## Ni2PdO4 (Cmmm)
DFT (PBEsol) results
formation energy from the elements: -0.6 eV per atom

## CsCl-type TiAl
RPA@r2SCAN results
formation energy from the elements: -0.3 eV per atom
experimental value: TiAl (P4/mmm): formation enthalpy -0.377 eV per atom

## Hf3TiCN3 (Pm-3m)
r2SCAN+SOC results
formation energy from the elements: -1.7 eV per atom

## TiAgCu4 (F-43m)
r2SCAN+SOC results
formation energy from the elements: 0.0 eV per atom